Relaxed structures from a DFT study of interstitial Pt in GeSe2 (I-42d)

They can include metastable forms and reference structures, such as a clean host or a free molecule. Learned potentials proposed many of the starting structures, and made any amorphous part.

A periodic cell (Ge16PtSe32, charge +4), relaxed in r2SCAN+rVV10 with forces of up to 0.10 eV/Å left:
49
Lattice="-11.5864 0 0 0 -11.5864 0 -5.7932 -5.7932 9.6418" pbc="T T T"
Ge -0.251 -11.528 0.003
Ge -11.41 -5.898 0.023
Ge -5.789 -11.547 0.066
Ge -5.733 -5.73 0.154
Pt -11.173 -3.484 0.368
Se -1.53 -1.846 0.936
Se -9.172 -4.678 1.021
Se -7.185 -7.305 1.139
Se -4.308 -10.12 1.246
Se -1.542 -7.046 1.171
Se -4.343 -4.223 1.263
Se -7.235 -1.369 1.317
Se -10.432 -10.239 1.378
Ge -5.8 -8.73 2.427
Ge -11.816 -8.607 2.442
Ge -5.77 -2.757 2.528
Ge -11.682 -2.844 2.624
Se -10.152 -12.989 3.624
Se -4.084 -12.99 3.582
Se -7.416 -10.058 3.554
Se -10.341 -7.126 3.554
Se -13.2 -10.074 3.731
Se -4.497 -7.22 3.724
Se -13.015 -4.419 3.736
Se -7.102 -4.259 3.785
Ge -8.783 -8.497 4.712
Ge -14.434 -14.53 4.92
Ge -8.763 -14.498 4.853
Ge -3.118 -8.659 4.937
Se -4.676 -10.592 5.909
Se -7.352 -7.058 5.913
Se -7.293 -13.029 5.979
Se -10.187 -9.959 6.012
Se -12.996 -13.001 6.105
Se -4.313 -4.369 6.103
Se -10.27 -4.255 6.055
Se -13.171 -7.482 6.263
Ge -8.675 -11.427 7.008
Ge -8.835 -5.735 7.203
Ge -14.657 -11.906 7.303
Ge -14.448 -5.782 7.35
Se -6.428 -10.061 7.723
Se -7.42 -15.871 8.448
Se -10.036 -12.762 8.417
Se -10.236 -7.205 8.414
Se -13.065 -15.905 8.539
Se -16.028 -13.362 8.493
Se -16.102 -7.148 8.465
Se -13.536 -10.196 8.749

A periodic cell (Ge16PtSe32, charge +2), relaxed in r2SCAN+rVV10:
49
Lattice="-11.5864 0 0 0 -11.5864 0 -5.7932 -5.7932 9.6418" pbc="T T T"
Ge -5.883 -11.482 0.095
Ge -11.485 -5.908 0.142
Se -1.391 -1.343 1.137
Se -10.125 -10.153 1.24
Se -4.368 -10.098 1.245
Se -7.275 -7.224 1.236
Se -4.385 -4.447 1.152
Se -10.09 -4.317 1.205
Se -7.268 -1.48 1.178
Se -1.438 -7.275 1.28
Ge -5.826 -8.667 2.445
Ge -11.554 -2.916 2.413
Ge -5.786 -2.839 2.412
Ge -11.58 -8.731 2.47
Se -13.064 -4.332 3.547
Se -10.135 -13.032 3.617
Se -4.294 -13.007 3.558
Se -7.253 -10.143 3.623
Se -10.132 -7.266 3.641
Se -7.173 -4.319 3.636
Se -13.039 -10.169 3.655
Se -4.37 -7.248 3.658
Ge -8.677 -14.477 4.815
Ge -8.679 -8.698 4.84
Ge -2.92 -8.709 4.836
Ge -2.884 -2.88 4.794
Se -13.032 -13.036 6.013
Se -7.234 -13.017 6.02
Se -4.381 -10.17 6.018
Se -13.035 -7.24 5.989
Se -10.139 -4.38 5.959
Se -4.332 -4.327 5.981
Se -10.129 -10.104 6.092
Se -7.231 -7.278 6.077
Ge -14.513 -11.621 7.199
Ge -8.716 -11.614 7.226
Ge -14.459 -5.76 7.173
Ge -8.664 -5.771 7.194
Se -13.032 -15.893 8.395
Se -7.286 -15.888 8.425
Se -15.925 -13.086 8.438
Se -13.07 -10.16 8.383
Se -15.906 -7.207 8.371
Se -10.101 -13.067 8.459
Se -7.118 -10.208 8.5
Se -10.241 -7.181 8.47
Ge -17.295 -17.272 9.512
Ge -11.682 -11.668 9.536
Pt -8.671 -8.693 9.614

A periodic cell (Ge16PtSe32), relaxed in r2SCAN+rVV10:
49
Lattice="-11.5864 0 0 0 -11.5864 0 -5.7932 -5.7932 9.6418" pbc="T T T"
Ge -5.724 -5.746 0.04
Ge -0.072 -0.053 0.041
Se -4.279 -10.152 1.125
Se -1.503 -7.203 1.126
Se -10.217 -10.133 1.171
Se -7.17 -7.263 1.156
Se -10.252 -4.27 1.211
Se -7.118 -1.504 1.208
Se -4.223 -4.429 1.406
Se -1.576 -1.374 1.403
Ge -5.76 -8.753 2.344
Ge -11.627 -8.627 2.341
Ge -11.671 -2.897 2.511
Ge -5.703 -2.887 2.502
Se -7.269 -10.175 3.492
Se -10.123 -7.211 3.493
Se -10.149 -13.05 3.635
Se -13.014 -10.066 3.613
Se -4.373 -7.302 3.616
Se -7.244 -4.334 3.596
Se -4.307 -13.016 3.744
Se -13.057 -4.366 3.747
Ge -8.685 -8.687 4.673
Ge -14.485 -8.682 4.845
Ge -8.684 -2.905 4.817
Ge -14.476 -14.483 4.951
Se -10.144 -10.091 5.898
Se -7.219 -7.254 5.868
Se -7.239 -13.025 5.991
Se -4.282 -10.187 6.046
Se -10.129 -4.353 6.017
Se -12.989 -13.055 6.123
Se -13.093 -7.221 6.078
Se -4.38 -4.329 6.116
Ge -8.683 -11.504 7.12
Ge -8.693 -5.887 7.118
Ge -14.407 -11.572 7.303
Ge -14.551 -5.807 7.308
Se -7.152 -10.022 8.228
Se -10.221 -7.368 8.239
Se -7.316 -16.056 8.421
Se -10.065 -12.921 8.411
Se -13.07 -15.974 8.496
Se -15.877 -12.992 8.506
Se -12.992 -10.092 8.509
Se -15.969 -7.287 8.508
Ge -5.832 -11.535 9.595
Pt -8.678 -8.695 9.613
Ge -11.527 -5.832 9.595

A periodic cell (Ge16PtSe32, charge +1, net moment 1 μB), relaxed in r2SCAN+rVV10:
49
Lattice="-11.5864 0 0 0 -11.5864 0 -5.7932 -5.7932 9.6418" pbc="T T T"
Ge -5.818 -11.539 0.017
Ge -11.548 -5.837 0.067
Se -10.16 -10.129 1.203
Se -4.328 -10.127 1.187
Se -7.244 -7.255 1.194
Se -1.464 -7.244 1.227
Se -10.152 -4.301 1.211
Se -7.195 -1.488 1.187
Se -4.328 -4.451 1.28
Se -1.452 -1.345 1.269
Ge -11.602 -8.695 2.425
Ge -5.797 -8.705 2.39
Ge -11.592 -2.899 2.454
Ge -5.755 -2.867 2.453
Se -10.13 -13.035 3.625
Se -4.303 -13.014 3.638
Se -7.259 -10.156 3.56
Se -13.034 -10.136 3.64
Se -4.371 -7.277 3.631
Se -10.137 -7.246 3.591
Se -13.05 -4.332 3.639
Se -7.208 -4.33 3.621
Ge -8.672 -14.479 4.817
Ge -8.679 -8.696 4.768
Ge -2.916 -8.705 4.834
Ge -14.474 -14.469 4.866
Se -7.224 -13.027 6.011
Se -4.348 -10.171 6.032
Se -10.126 -10.106 6.011
Se -7.23 -7.261 5.984
Se -13.067 -7.237 6.018
Se -10.135 -4.356 5.98
Se -4.349 -4.336 6.035
Se -13.016 -13.04 6.065
Ge -14.476 -11.595 7.242
Ge -8.69 -11.575 7.181
Ge -14.498 -5.789 7.231
Ge -8.68 -5.81 7.158
Se -10.247 -7.243 8.338
Se -7.296 -15.958 8.426
Se -13.067 -15.92 8.441
Se -10.089 -12.999 8.44
Se -13.035 -10.133 8.433
Se -7.125 -10.143 8.376
Se -15.937 -7.248 8.429
Se -15.895 -13.044 8.479
Ge -5.771 -17.343 9.589
Ge -11.618 -11.611 9.608
Pt -8.681 -8.685 9.615

A periodic cell (Ge16PtSe32, charge +3, net moment 1 μB), relaxed in r2SCAN+rVV10 with forces of up to 0.13 eV/Å left:
49
Lattice="-11.5864 0 0 0 -11.5864 0 -5.7932 -5.7932 9.6418" pbc="T T T"
Ge -5.808 -11.627 0.139
Ge -5.707 -5.855 0.088
Pt -10.803 -3.253 0.435
Se -8.762 -4.391 0.797
Se -1.315 -1.816 0.954
Se -10.25 -10.12 1.218
Se -7.242 -7.28 1.195
Se -1.492 -6.99 1.154
Se -4.383 -10.175 1.338
Se -4.358 -4.309 1.251
Se -7.27 -1.469 1.398
Ge -11.688 -8.546 2.314
Ge -5.829 -8.693 2.5
Ge -5.807 -2.957 2.563
Ge -11.645 -2.971 2.686
Se -13.112 -10.036 3.484
Se -10.211 -7.158 3.524
Se -7.352 -10.098 3.643
Se -10.129 -13.104 3.673
Se -4.313 -13.084 3.684
Se -4.437 -7.185 3.688
Se -13.1 -4.454 3.732
Se -7.213 -4.445 3.795
Ge -8.867 -8.658 4.777
Ge -2.94 -8.642 4.786
Ge -14.501 -14.518 4.939
Ge -8.708 -2.989 4.945
Se -10.327 -10.24 5.849
Se -7.277 -13.032 5.999
Se -4.413 -10.077 5.996
Se -7.442 -7.216 6.011
Se -13.057 -13.026 6.102
Se -13.013 -7.338 6.073
Se -10.266 -4.294 6.141
Se -4.319 -4.37 6.19
Ge -14.614 -11.591 7.131
Ge -8.846 -11.64 7.09
Ge -14.396 -5.864 7.288
Ge -8.854 -5.811 7.29
Se -7.546 -10.064 8.236
Se -16.217 -7.211 8.278
Se -10.258 -13.075 8.361
Se -7.425 -15.897 8.472
Se -16.026 -12.848 8.538
Se -13.101 -10.126 8.493
Se -13.093 -16.009 8.606
Se -10.192 -7.29 8.555
Ge -5.952 -11.276 9.523
Ge -5.925 -17.26 9.626

A periodic cell (Ge16PtSe32, charge -2), relaxed in r2SCAN+rVV10:
49
Lattice="-11.5864 0 0 0 -11.5864 0 -5.7932 -5.7932 9.6418" pbc="T T T"
Ge -5.79 -11.507 0.003
Ge -11.418 -5.592 0.052
Se -10.024 -10.078 1.074
Se -1.307 -7.2 1.104
Se -4.426 -4.523 1.117
Pt -1.895 -3.912 1.132
Se -7.258 -1.443 1.108
Se -4.381 -10.168 1.354
Se -7.354 -7.249 1.388
Se -9.832 -4.484 1.419
Se -1.369 -1.024 1.468
Ge -11.532 -3.005 2.195
Ge -11.519 -8.71 2.313
Ge -5.808 -2.929 2.285
Ge -5.857 -8.702 2.505
Se -4.353 -13.091 3.487
Se -13.06 -10.068 3.532
Se -10.213 -13.127 3.583
Se -4.378 -7.224 3.644
Se -13.161 -4.405 3.559
Se -7.172 -4.314 3.605
Se -7.247 -10.166 3.735
Se -10.145 -7.341 3.668
Ge -8.656 -14.427 4.809
Ge -14.409 -8.599 4.804
Ge -2.993 -2.939 4.79
Ge -8.8 -8.82 4.951
Se -13.083 -13.051 5.87
Se -4.276 -10.132 5.893
Se -10.111 -4.405 5.896
Se -7.304 -7.271 6.003
Se -7.342 -13.038 6.105
Se -10.162 -10.258 6.148
Se -13.028 -7.185 6.098
Se -4.368 -4.342 6.101
Ge -14.482 -11.612 7.137
Ge -8.683 -5.763 7.206
Ge -14.499 -5.777 7.355
Ge -8.711 -11.657 7.701
Se -10.558 -13.38 8.295
Se -7.243 -15.857 8.351
Se -12.928 -15.827 8.365
Se -15.947 -12.966 8.364
Se -13.031 -10.247 8.393
Se -16.097 -7.276 8.39
Se -6.767 -9.695 8.481
Se -10.107 -7.17 8.48
Ge -5.801 -17.286 9.612
Ge -11.714 -11.85 9.564

A periodic cell (Ge16PtSe32, charge -2, net moment 2 μB), relaxed in r2SCAN+rVV10 with forces of up to 0.13 eV/Å left:
49
Lattice="-11.5864 0 0 0 -11.5864 0 -5.7932 -5.7932 9.6418" pbc="T T T"
Ge -11.267 -5.633 0.025
Ge -0.233 -0.051 0.034
Se -4.283 -4.364 0.925
Se -10.24 -10.167 1.091
Se -1.292 -7.112 1.069
Se -7.193 -1.461 1.07
Pt -1.77 -3.578 1.198
Se -4.365 -10.178 1.321
Se -7.358 -7.279 1.361
Se -9.63 -4.741 1.485
Se -1.754 -1.059 1.499
Ge -11.582 -8.662 2.345
Ge -11.245 -3.19 2.314
Ge -5.713 -2.923 2.25
Ge -5.86 -8.726 2.462
Se -10.122 -13.055 3.576
Se -4.403 -13.073 3.591
Se -13.09 -10.031 3.554
Se -4.411 -7.197 3.586
Se -13.246 -4.433 3.589
Se -7.122 -4.275 3.577
Se -7.263 -10.194 3.682
Se -10.148 -7.36 3.703
Ge -8.551 -14.335 4.808
Ge -2.911 -8.572 4.8
Ge -3.028 -2.97 4.842
Ge -8.778 -8.851 4.938
Se -10.04 -4.336 5.808
Se -13.089 -13.061 5.853
Se -4.308 -10.175 5.857
Se -7.294 -7.279 5.968
Se -10.135 -10.295 6.141
Se -13.147 -7.195 6.136
Se -7.277 -13 6.209
Se -4.424 -4.315 6.199
Ge -14.46 -11.607 7.11
Ge -8.7 -5.76 7.136
Ge -14.58 -5.769 7.472
Ge -8.724 -11.639 7.748
Se -7.267 -15.901 8.326
Se -10.534 -13.358 8.261
Se -15.945 -13.009 8.285
Se -10.174 -7.165 8.331
Se -12.927 -15.803 8.36
Se -13.044 -10.243 8.375
Se -16.171 -7.347 8.494
Se -6.663 -9.657 8.559
Ge -11.567 -17.293 9.591
Ge -11.685 -11.83 9.577

A periodic cell (Ge16PtSe32, charge -1, net moment 1 μB), relaxed in r2SCAN+rVV10 with forces of up to 0.13 eV/Å left:
49
Lattice="-11.5864 0 0 0 -11.5864 0 -5.7932 -5.7932 9.6418" pbc="T T T"
Ge -5.813 -11.573 0.009
Ge -11.368 -5.717 0.014
Se -10.019 -10.043 1.121
Se -1.293 -7.184 1.15
Pt -2.002 -3.972 1.188
Se -7.271 -1.469 1.16
Se -4.406 -10.164 1.283
Se -7.333 -7.284 1.291
Se -4.471 -4.542 1.298
Se -9.85 -4.432 1.292
Se -1.353 -1.069 1.354
Ge -11.582 -3.03 2.136
Ge -11.518 -8.703 2.364
Ge -5.838 -2.897 2.395
Ge -5.845 -8.696 2.474
Se -10.253 -13.154 3.546
Se -4.349 -13.051 3.553
Se -13.036 -10.101 3.561
Se -4.359 -7.231 3.619
Se -13.163 -4.416 3.592
Se -7.242 -10.147 3.714
Se -10.141 -7.28 3.667
Se -7.212 -4.334 3.663
Ge -8.73 -14.46 4.795
Ge -14.433 -8.64 4.784
Ge -2.96 -2.913 4.808
Ge -8.752 -8.742 4.903
Se -13.031 -13.048 5.905
Se -4.27 -10.132 5.948
Se -7.349 -13.033 6.032
Se -10.149 -4.395 5.973
Se -10.168 -10.194 6.072
Se -7.285 -7.257 6.05
Se -13.03 -7.209 6.055
Se -4.371 -4.329 6.092
Ge -14.44 -11.609 7.145
Ge -8.692 -5.763 7.245
Ge -14.486 -5.781 7.254
Ge -8.721 -11.606 7.46
Se -15.905 -13.029 8.318
Se -13.011 -15.909 8.422
Se -7.256 -15.834 8.367
Se -10.36 -13.235 8.381
Se -13.02 -10.204 8.398
Se -15.991 -7.194 8.416
Se -6.927 -9.898 8.531
Se -10.101 -7.207 8.5
Ge -17.348 -17.226 9.602
Ge -11.683 -11.757 9.591

A periodic cell (Ge16PtSe32, charge -4), relaxed in r2SCAN+rVV10 with forces of up to 0.14 eV/Å left:
49
Lattice="-11.5864 0 0 0 -11.5864 0 -5.7932 -5.7932 9.6418" pbc="T T T"
Ge -11.246 -5.691 0.025
Ge -0.266 -0.023 0.024
Ge -6.02 -5.939 0.382
Se -3.944 -4.123 0.833
Se -10.22 -10.146 1.04
Se -1.277 -7.157 1.068
Se -7.121 -1.473 1.058
Se -7.655 -7.69 1.209
Pt -1.663 -3.283 1.23
Se -4.44 -10.187 1.415
Se -1.841 -12.395 1.499
Se -9.624 -4.828 1.544
Ge -5.476 -2.879 2.151
Ge -11.596 -8.707 2.344
Ge -11.17 -3.208 2.257
Ge -6.056 -8.772 2.475
Se -6.962 -4.277 3.378
Se -10.06 -13.113 3.485
Se -13.193 -9.998 3.529
Se -4.549 -7.197 3.541
Se -13.111 -4.49 3.551
Se -4.335 -13.062 3.674
Se -7.311 -10.28 3.831
Se -10.248 -7.417 3.794
Ge -8.449 -14.404 4.713
Ge -2.993 -8.523 4.779
Ge -14.453 -2.997 4.796
Ge -8.863 -8.921 5.007
Se -9.995 -4.339 5.718
Se -4.326 -10.228 5.786
Se -13 -13.055 5.889
Se -7.347 -7.335 5.977
Se -13.212 -7.165 6.115
Se -4.335 -4.299 6.13
Se -7.388 -12.984 6.195
Se -10.262 -10.293 6.251
Ge -14.43 -11.583 7.093
Ge -8.681 -5.722 7.104
Ge -14.602 -5.777 7.511
Ge -8.853 -11.675 7.822
Se -7.183 -15.87 8.2
Se -12.854 -15.81 8.244
Se -15.921 -13.035 8.24
Se -10.145 -7.104 8.313
Se -13.127 -10.247 8.429
Se -10.598 -13.236 8.485
Se -16.236 -7.409 8.508
Se -6.604 -9.696 8.629
Ge -11.563 -17.258 9.58

A periodic cell (Ge16PtSe32, charge -3, net moment 1 μB), relaxed in r2SCAN+rVV10:
49
Lattice="-11.5864 0 0 0 -11.5864 0 -5.7932 -5.7932 9.6418" pbc="T T T"
Ge -11.665 -5.476 0.337
Se -10.315 -10.329 1.022
Se -4.244 -4.388 0.988
Se -7.107 -1.426 1.03
Pt -1.605 -3.621 1.108
Se -1.446 -7.364 1.156
Se -7.271 -7.238 1.326
Se -4.274 -10.19 1.354
Se -1.936 -1.028 1.458
Se -9.73 -4.77 1.564
Ge -11.143 -2.991 2.23
Ge -5.666 -2.892 2.244
Ge -11.654 -8.855 2.334
Ge -5.79 -8.715 2.427
Se -13.065 -4.364 3.541
Se -7.125 -4.243 3.52
Se -4.339 -13.091 3.621
Se -10.067 -12.947 3.641
Se -7.245 -10.201 3.58
Se -10.191 -7.471 3.576
Se -13.099 -10.141 3.707
Se -4.387 -7.244 3.66
Ge -8.519 -14.309 4.792
Ge -8.756 -8.861 4.838
Ge -2.957 -3.017 4.844
Ge -14.459 -8.597 4.902
Se -10.038 -4.309 5.739
Se -7.315 -7.218 5.787
Se -4.333 -10.19 5.901
Se -13.157 -13.086 6.027
Se -10.064 -10.286 6.126
Se -7.194 -13.019 6.201
Se -13.162 -7.173 6.212
Se -4.359 -4.331 6.189
Ge -8.718 -5.768 7.043
Ge -14.602 -11.642 7.259
Ge -8.584 -11.561 7.671
Ge -14.599 -5.765 7.663
Se -7.251 -15.948 8.211
Se -12.776 -15.73 8.317
Se -10.37 -13.257 8.283
Se -10.166 -7.171 8.262
Se -13.05 -10.245 8.38
Se -6.744 -9.5 8.373
Se -16.398 -7.528 8.448
Se -16.18 -12.854 8.496
Ge -11.482 -17.239 9.551
Ge -11.623 -11.76 9.563
Ge -6.171 -5.953 9.631

A periodic cell (Ge16PtSe32, charge +2), relaxed in r2SCAN+rVV10 with forces of up to 0.11 eV/Å left:
49
Lattice="-11.5864 0 0 0 -11.5864 0 -5.7932 -5.7932 9.6418" pbc="T T T"
Ge -5.794 -11.447 0.035
Ge -0.089 -0.013 0.021
Se -4.294 -3.935 0.851
Se -1.527 -7.341 1.138
Se -10.321 -4.422 1.137
Se -1.623 -1.474 1.121
Se -7.295 -1.299 1.18
Se -10.214 -10.212 1.26
Se -4.2 -10.155 1.267
Se -6.161 -6.593 1.774
Ge -11.87 -3.058 2.258
Ge -11.587 -8.655 2.399
Ge -5.908 -2.786 2.352
Pt -3.992 -5.649 2.532
Ge -5.553 -8.814 2.62
Se -10.5 -13.186 3.545
Se -7.343 -10.044 3.465
Se -10.142 -7.137 3.505
Se -13.456 -4.601 3.517
Se -7.362 -4.28 3.499
Se -4.394 -13.058 3.601
Se -12.975 -10.105 3.678
Se -4.38 -7.368 4.208
Ge -8.834 -2.861 4.684
Ge -8.729 -8.566 4.752
Ge -3.084 -2.983 4.848
Ge -14.236 -8.754 5.114
Se -7.287 -13.002 5.753
Se -13.11 -13.135 5.933
Se -10.146 -10.109 5.867
Se -7.289 -7.216 6.045
Se -10.179 -4.315 5.981
Se -4.289 -10.16 6.107
Se -4.449 -4.378 6.166
Se -12.938 -7.175 6.277
Ge -8.662 -11.568 6.989
Ge -14.563 -11.779 7.219
Ge -8.719 -5.719 7.197
Ge -14.498 -5.724 7.383
Se -10.139 -13.039 8.149
Se -7.28 -10.198 8.325
Se -7.273 -15.906 8.432
Se -16.012 -13.187 8.437
Se -13.194 -10.234 8.433
Se -10.208 -7.108 8.41
Se -13.045 -15.787 8.517
Se -15.947 -7.217 8.508
Ge -11.378 -11.421 9.268
Ge -5.896 -11.694 9.54

A periodic cell (Ge16PtSe32), relaxed in r2SCAN+rVV10 with forces of up to 0.19 eV/Å left:
49
Lattice="-11.5864 0 0 0 -11.5864 0 -5.7932 -5.7932 9.6418" pbc="T T T"
Ge -0.157 -11.478 0.013
Ge -11.496 -5.752 0.062
Ge -5.848 -5.836 0.093
Se -7.215 -1.448 0.993
Se -4.474 -10.146 1.05
Se -10.141 -10.176 1.184
Se -10.085 -4.248 1.194
Se -1.506 -1.428 1.21
Se -7.329 -7.258 1.273
Se -4.416 -4.354 1.282
Se -1.252 -7.19 1.405
Ge -5.933 -8.834 2.393
Ge -11.591 -2.838 2.387
Ge -5.799 -2.766 2.351
Ge -11.39 -8.691 2.591
Se -7.409 -4.114 3.437
Se -10.221 -12.882 3.539
Se -4.419 -7.384 3.527
Se -4.362 -12.937 3.598
Se -7.259 -10.348 3.588
Se -13.02 -10.161 3.551
Se -13.039 -4.29 3.579
Se -9.848 -7.444 3.932
Ge -2.93 -8.773 4.732
Ge -2.905 -14.43 4.771
Ge -8.777 -14.289 4.775
Ge -8.414 -8.983 5.221
Se -7.104 -6.391 5.578
Se -4.441 -4.303 5.852
Se -13.025 -13.061 6.04
Se -10.191 -10.365 6.049
Se -4.326 -10.213 5.997
Se -13.16 -7.271 5.959
Se -10.207 -4.1 6.025
Se -7.279 -13.021 6.096
Pt -6.821 -8.334 6.925
Ge -14.716 -5.872 7.057
Ge -8.637 -5.491 7.135
Ge -14.456 -11.617 7.234
Ge -8.79 -11.682 7.347
Se -10.047 -7.128 8.179
Se -13.248 -16.045 8.286
Se -16.31 -7.293 8.306
Se -15.959 -13.018 8.422
Se -13.023 -10.187 8.456
Se -7.369 -15.708 8.629
Se -7.358 -10.123 8.563
Se -10.083 -13.101 8.709
Ge -11.612 -5.807 9.399

A periodic cell (Ge16PtSe32, charge -1, net moment 1 μB), relaxed in r2SCAN+rVV10:
49
Lattice="-11.5864 0 0 0 -11.5864 0 -5.7932 -5.7932 9.6418" pbc="T T T"
Ge -5.842 -5.783 0.02
Ge -5.746 -0.005 0.007
Ge -11.391 -0.359 0.393
Se -10.013 -9.311 0.754
Se -7.282 -7.242 1.148
Se -4.391 -10.128 1.218
Se -1.503 -7.01 1.17
Se -4.341 -4.34 1.187
Se -1.586 -1.775 1.188
Se -7.178 -1.492 1.203
Se -10.189 -4.357 1.285
Pt -9.855 -11.276 2.13
Ge -11.526 -8.401 2.303
Ge -5.757 -2.925 2.433
Ge -5.9 -8.719 2.527
Ge -11.752 -3.051 2.512
Se -7.826 -10.34 3.443
Se -12.894 -10.015 3.41
Se -4.203 -7.138 3.451
Se -7.262 -4.34 3.611
Se -10.337 -13.062 3.738
Se -4.337 -13.098 3.689
Se -10.273 -7.071 3.826
Se -13.036 -4.469 3.888
Ge -2.808 -8.604 4.629
Ge -8.895 -8.714 4.81
Ge -14.526 -14.546 4.948
Ge -8.634 -14.459 4.861
Se -4.264 -10.079 5.779
Se -7.267 -7.361 5.931
Se -7.238 -12.981 6.04
Se -13.039 -7.254 6.038
Se -13.082 -13.031 6.087
Se -10.273 -10.11 6.157
Se -4.391 -4.359 6.178
Se -9.955 -4.336 6.192
Ge -8.743 -11.56 7.223
Ge -14.481 -11.447 7.153
Ge -14.565 -5.938 7.295
Ge -8.499 -5.862 7.351
Se -16.07 -12.83 8.219
Se -7.309 -10.038 8.331
Se -15.954 -7.465 8.4
Se -10.128 -7.255 8.399
Se -13.099 -16.046 8.457
Se -10.157 -12.996 8.457
Se -13.068 -10.074 8.468
Se -6.969 -16.198 8.693
Ge -5.852 -11.434 9.566

A periodic cell (Ge16PtSe32, charge -2), relaxed in r2SCAN+rVV10 with forces of up to 0.14 eV/Å left:
49
Lattice="-11.5864 0 0 0 -11.5864 0 -5.7932 -5.7932 9.6418" pbc="T T T"
Ge -5.842 -5.476 0.12
Pt -7.413 -8.424 0.303
Se -10.238 -4.402 1.049
Se -1.471 -7.177 1.108
Se -10.239 -10.169 1.194
Se -7.214 -1.488 1.21
Se -4.17 -10.535 1.25
Se -4.3 -4.088 1.293
Se -1.427 -1.446 1.261
Se -7.326 -6.431 1.65
Ge -5.946 -9.104 2.07
Ge -11.704 -8.614 2.303
Ge -11.509 -2.967 2.337
Ge -5.775 -2.804 2.579
Se -4.624 -7.505 3.39
Se -10.07 -13.028 3.529
Se -10.097 -7.318 3.515
Se -13.038 -10.103 3.609
Se -12.996 -4.353 3.578
Se -7.223 -10.375 3.716
Se -4.312 -12.982 3.798
Se -7.167 -4.188 3.906
Ge -8.682 -8.827 4.704
Ge -3.086 -8.754 4.718
Ge -14.362 -14.468 4.83
Ge -8.708 -14.339 4.951
Se -12.835 -12.972 5.81
Se -10.214 -10.204 5.871
Se -7.267 -7.295 5.894
Se -13.213 -7.21 5.866
Se -10.134 -4.337 6.006
Se -4.287 -4.277 6.044
Se -4.263 -10.296 6.159
Se -7.332 -12.975 6.34
Ge -8.702 -5.882 7.123
Ge -14.528 -5.787 7.234
Ge -14.205 -11.661 7.282
Ge -8.857 -11.442 7.374
Se -12.885 -9.939 8.24
Se -10.205 -7.398 8.151
Se -12.797 -16.032 8.383
Se -7.267 -16.031 8.356
Se -15.921 -7.272 8.434
Se -10.326 -12.884 8.607
Se -15.168 -13.284 8.665
Se -7.685 -9.915 8.661
Ge -5.866 -11.589 9.141
Ge -11.42 -6.023 9.62
Ge -5.831 -5.841 9.614

A periodic cell (Ge16PtSe32, charge -2, net moment 2 μB), relaxed in r2SCAN+rVV10 with forces of up to 0.11 eV/Å left:
49
Lattice="-11.5864 0 0 0 -11.5864 0 -5.7932 -5.7932 9.6418" pbc="T T T"
Ge -5.896 -5.491 0.139
Pt -7.446 -8.325 0.303
Se -10.2 -10.243 1.059
Se -1.414 -7.255 1.135
Se -7.186 -1.407 1.096
Se -4.305 -4.093 1.221
Se -4.182 -10.475 1.311
Se -10.137 -4.367 1.317
Se -1.478 -1.457 1.341
Se -7.378 -6.391 1.72
Ge -5.96 -9.039 2.046
Ge -11.647 -8.78 2.292
Ge -11.554 -2.903 2.461
Ge -5.736 -2.705 2.462
Se -4.617 -7.489 3.372
Se -10.14 -7.421 3.524
Se -10.092 -12.94 3.591
Se -13.049 -10.209 3.553
Se -4.262 -12.968 3.744
Se -7.243 -10.364 3.652
Se -13.009 -4.346 3.655
Se -7.111 -4.086 3.806
Ge -3.049 -8.758 4.65
Ge -8.664 -8.847 4.725
Ge -8.667 -14.299 4.902
Ge -14.477 -2.951 4.894
Se -7.258 -7.248 5.803
Se -12.91 -13.034 5.866
Se -13.263 -7.276 5.856
Se -10.092 -4.315 5.902
Se -4.288 -10.311 6.034
Se -10.142 -10.17 6.024
Se -4.354 -4.374 6.058
Se -7.315 -12.982 6.331
Ge -8.7 -5.863 7.062
Ge -14.257 -11.614 7.22
Ge -14.572 -5.9 7.39
Ge -8.772 -11.476 7.458
Se -10.229 -7.323 8.131
Se -12.93 -9.952 8.246
Se -12.667 -15.808 8.316
Se -16.25 -7.482 8.299
Se -7.315 -16.071 8.387
Se -15.286 -13.238 8.615
Se -10.312 -12.879 8.648
Se -7.349 -9.993 8.592
Ge -17.274 -11.599 9.518
Ge -11.419 -5.844 9.543
Ge -5.88 -5.963 9.576

A periodic cell (Ge16PtSe32, charge -3, net moment 1 μB), relaxed in r2SCAN+rVV10 with forces of up to 0.12 eV/Å left:
49
Lattice="-11.5864 0 0 0 -11.5864 0 -5.7932 -5.7932 9.6418" pbc="T T T"
Ge -11.558 -5.601 0.074
Ge -11.528 -0.054 0.056
Se -4.051 -4.694 0.63
Se -7.251 -1.23 1.009
Se -4.395 -10.07 1.136
Se -10.077 -10.104 1.162
Se -1.434 -7.18 1.152
Se -1.47 -1.338 1.337
Se -7.248 -7.168 1.47
Se -10.254 -4.393 1.651
Ge -5.586 -2.779 2.062
Ge -11.547 -8.642 2.344
Ge -5.832 -8.757 2.472
Ge -11.745 -2.818 2.696
Se -7.133 -4.119 3.407
Se -4.451 -12.73 3.5
Se -12.97 -10.141 3.501
Se -4.22 -7.346 3.509
Se -10.078 -7.304 3.645
Se -10.151 -12.956 3.722
Se -7.197 -10.193 3.779
Se -13.402 -4.01 3.94
Ge -8.498 -14.34 4.781
Ge -14.369 -8.73 4.808
Ge -8.734 -8.796 4.962
Ge -3.346 -14.019 5.144
Se -4.526 -5.02 5.618
Se -9.977 -4.317 5.847
Se -13.123 -12.688 5.929
Se -7.196 -7.221 5.926
Se -4.337 -10 6.054
Se -7.254 -12.971 6.179
Se -10.101 -10.196 6.217
Se -12.988 -7.384 6.158
Pt -4.886 -14.609 6.891
Ge -8.542 -5.676 7.114
Ge -14.562 -5.901 7.235
Ge -14.443 -11.361 7.326
Ge -8.781 -11.604 7.877
Se -13.021 -15.772 8.078
Se -10.708 -13.459 8.095
Se -6.792 -9.895 8.301
Se -7.01 -15.856 8.392
Se -10.025 -7.03 8.382
Se -15.986 -7.393 8.545
Se -15.756 -12.942 8.596
Se -13.067 -10.152 8.771
Ge -11.651 -17.182 9.443
Ge -11.572 -11.89 9.558
